{"compound": "Sn3Si2C", "space_group": "#119", "method": "GGA-PBE", "average DOS within approximately ±0.2 eV of the Fermi level [states/eV per atom]": 0.067, "G_VRH [GPa]": 41.64, "Hill-averaged Young's modulus [GPa]": 103.2, "c11 [GPa]": 124.0, "c12 [GPa]": 29.30, "c13 [GPa]": 44.69}
{"compound": "CoGe", "space_group": "Pm-3m", "method": "PET-OMat-S (machine-learned potential)", "G_VRH [GPa]": 20.29, "Hill-averaged Young's modulus [GPa]": 58.18, "c11 [GPa]": 175.7, "c12 [GPa]": 131.2, "c44 [GPa]": 19.09, "Poisson's ratio (Voigt–Reuss–Hill average)": 0.434}
{"compound": "Sr2BiNbO6", "space_group": "#123", "method": "GGA-PBEsol", "average DOS within approximately ±0.2 eV of the Fermi level [states/eV per atom]": 0.127}
{"compound": "SrFe2P4O14", "space_group": "#2", "system": "magnetic moments reversed on every other (001) plane", "method": "LDA+U", "maximum local spin moment [μ_B]": 4.239}
{"compound": "indium sesquioxide (In2O3)", "space_group": "#164", "method": "GGA-PBE", "remark": "doubtful", "hole conductivity effective mass (directional harmonic mean) [m₀]": 1.395}
{"compound": "Hf3NbO8", "space_group": "#221", "system": "+3% biaxial strain parallel to (001)", "method": "r2SCAN meta-GGA", "calculated VBM–CBM gap [eV]": 0.00}
{"compound": "tetradymite-type Sb2SeTe2", "space_group": "R-3m", "system": "+0.75% shear strain between [11-20] and [0001]", "experiment": "unstrained Sb2SeTe2 (R-3m): band gap = 0.34 eV (296 K, optical transmission)", "method": "GGA-PBEsol", "calculated VBM–CBM gap [eV]": 0.00}
{"compound": "CoAgGa", "space_group": "P3m1", "system": "spins ferromagnetic", "method": "rSCAN", "average DOS within approximately ±0.4 eV of the Fermi level [states/eV per atom]": 0.481, "spin polarization ratio near the Fermi energy [%]": -30.37, "maximum local spin moment [μ_B]": 1.696}
{"compound": "molybdenum(IV) sulfide (MoS2)", "system": "two-dimensional (2D) nanosheet, +1.6% in-plane uniaxial strain perpendicular to the shortest lattice vector, other dimensions fixed", "method": "SevenNet-l3i5 (machine-learned potential)", "remark": "without LO-TO splitting", "highest optical phonon frequency at Γ [cm^-1]": 463}
{"compound": "2H-elemental silver", "system": "-1.5% biaxial strain parallel to (11-20)", "method": "r2SCAN meta-GGA", "average DOS within approximately ±0.2 eV of the Fermi level [states/eV per atom]": 0.272, "average Fermi velocity [10⁵ m/s]": 13.75}
{"compound": "fcc copper", "experiment": "volume = 11.49 Å³/atom (180 K, diffraction)", "method": "r2SCAN+rVV10", "volume [Å3/atom]": 11.4}
{"compound": "wurtzite zinc(II) selenide", "system": "+2% biaxial strain parallel to (0001)", "experiment": "unstrained ZnSe (zincblende, F-43m): static permittivity = 9.2", "method": "GGA-PBEsol", "remark": "doubtful", "εs": 10.5}
{"compound": "CuGeVO4", "space_group": "#63", "method": "r2SCAN meta-GGA", "maximum local spin moment [μ_B]": 1.920}
{"compound": "Fe2Ni5", "space_group": "C2/m", "method": "GGA-PBEsol", "enthalpy of formation [eV/atom]": -0.04}
{"compound": "PtPd3CuAl3", "space_group": "P4mm", "system": "-3.6% biaxial strain in the (100) plane, other dimensions held", "method": "GGA-PBE", "remark": "doubtful", "ΔE vs. the undeformed cell [meV per atom]": 41.99}
{"compound": "Ga5AlN6", "space_group": "#157", "system": "+1.5% biaxial strain parallel to (0001)", "method": "GGA-PBEsol", "calculated lowest direct bandgap [eV]": 2.082}